Calculated properties

formula, space group, observed, method, volume [Å3/atom]
BaPdS6, "P4_2/m, No. 84", -, r²SCAN+rVV10, 25.0
magnesium difluoride (MgF2), "I4_1/amd, No. 141", MgF2 (P42/mnm): volume = 10.87 Å³/atom (diffraction), r²SCAN+D3, 11.8
GeH2Br2, P1, -, r²SCAN+D4, 24.6
SrAgP, I41md, SrAgP (P63/mmc): volume = 23.09 Å³/atom (diffraction), r²SCAN, 23.7
SrNi2Ga2, I4/mmm, -, r²SCAN, 18.2
MgSn, Fm-3m, -, r²SCAN, 26.3
HgReCl6, R-3, -, r²SCAN+rVV10, 23.4
Hg2CdTe3, "Cmc2_1, No. 36", -, r²SCAN+rVV10, 34.7
NaGdPt6B2, "P6/mmm, No. 191", -, r²SCAN, 15.2
W2FeB6, "R-3m, No. 166", -, r²SCAN, 9.1
thulium tribromide (TmBr3), "R-3, No. 148", -, PBE, 40.2
Ba2Lu2S5, "Cmc2_1, No. 36", -, r²SCAN+rVV10, 26.5
Yb6Ni3Al7O24, I-43d, -, r²SCAN, 10.7
ScNbN2, "P6_3/mmc, No. 194", -, LDA, 10.4
TaO2Cl2, Cccm, -, r²SCAN+rVV10, 18.6
Au3P3H4, "C2/c, No. 15", -, r²SCAN, 22.3